Calculations on Cr2Ga [I4/mmm] with PBEsol+DMFT yield a largest long-lived d-shell local moment in the paramagnetic state of 0.282 μB, a maximum short-time (τ = 0) d-shell moment of 1.962 μB and a QP mass enhancement of 1.347. Calculations on a neutral Ag-on-Mg antisite defect in Ag$_2$Au$_5$Mg [C2/m] (simulation box of 32 atoms) with HSE yield an electronic density of states near the Fermi level (within about 0.4 eV) of 0.244 states/eV per atom. Calculations on Bi$_2$Sr$_3$BaS [I4mm] with r²SCAN+SOC (remark: doubtful: the cell and its end members may not have kept one structure) yield an E$_{mix}$ (ref. Sr$_4$Bi$_2$S and Ba$_4$Bi$_2$S, both I4/mmm) of -39.37 meV atom⁻¹. Calculations on SnCu$_2$MgTe$_4$ [P$\bar{4}$2m] with HSE (remark: doubtful: the average over energy may be far from the value at the Fermi level itself, and can even change the other way) yield an electronic density of states near the Fermi level (within about 0.4 eV) of 0.094 states/eV per atom. With optB88-vdW, we obtain for As incorporated on the Mg sublattice (4-fold site) in Nb$_6$Mg$_3$O$_{11}$ [P$\bar{3}$m1] (on 1 of 6 sublattice sites) (remark: doubtful: it includes the strain energy of another functional's geometry) a ΔE$_{sub}$ of 6.0 eV. With HSE, we obtain for CoCu$_2$Ba$_2$O$_2$SeS [Cmmm] (remark: doubtful: it includes the strain energy of another functional's geometry) an E$_{mix}$ (ref. Ba$_2$Cu$_2$CoO$_2$S$_2$ and Ba$_2$Cu$_2$CoO$_2$Se$_2$, both I4/mmm) of 10.09 meV atom⁻¹. With r²SCAN, we obtain for Ag2SnTiTe4 [Fmm2] a lattice constant a of 8.841 Å, a b-axis lattice constant of 9.830 Å, a c lattice constant of 12.34 Å, a density ρ of 5.527 g/cm3, a ⟨d$_{NN}$⟩ of 2.708 Å and an Ag–neighbour distance averaged over the 4 closest atoms of 2.819 Å. Calculations on a two-dimensional (2D) nanosheet of VMoS$_4$ [C2/m] (1 monolayer) with optB88-vdW yield an electronic density of states near the Fermi level (within about 0.2 eV) of 0.516 states/eV per atom. Calculations on a (11$\bar{2}$0)-oriented AlZnV$_4$C$_2$ surface [P$\bar{6}$m2] (4.3 Å slab) with r²SCAN yield an E$_{vac}$ − E$_F$ of 4.1 eV. With r²SCAN, we obtain for neutral interstitial Ag in AgKCl$_3$ [C2/c] (30 atoms per supercell, pure elements as reference) (remark: doubtful) a formation energy of -0.4 eV. Calculations on Al$_2$Ru [I4/mmm] with HSE yield a calculated maximum bandgap in the neighbourhood of the Fermi energy of 0.447 eV and a calculated energy of the lowest unoccupied state relative to the highest occupied state of 0.447 eV. In experiments on Al2Ru (Fddd), the band gap is 0.3 eV (polycrystal, 95% dense, Arrhenius fit of resistivity above 500 K). Calculations on a (100)-oriented ZnCdMg$_2$O$_4$ surface [I$\bar{4}$2m] (7.1 Å slab) with GGA-PBEsol yield an ionization potential of 6.1 eV. With HISS+SOC, we obtain for the (100) surface of KPdH [Cmcm] (13.6 Å film) an ionization potential of 4.0 eV. With SCAN+rVV10, we obtain for Mg$_3$Ba [P6$_3$/mmc] (remark: doubtful: it includes the strain energy of another functional's geometry) a formation energy from the elements of 0.0 eV/atom. Calculations on PtRaBr$_2$Cl$_4$ [C2] with HSE yield a formation energy from the elements of -1.3 eV/atom. Calculations on a sheet of Y2CI2 [R-3m] (2 layers) with rSCAN yield an ionization potential of 5.4 eV.